With PBEsol, we obtain for Yb2O2Se (P-3m1) (at 3 GPa) a volume of 16 Å³ per atom. When Yb2O2Se (P-3m1) at ambient pressure is measured, the volume is 16.41 Å³/atom (diffraction).
With rev-vdW-DF2, we obtain for MnRh3Ga2 (P-3m1) (spins parallel) a volume of 14 Å³ per atom.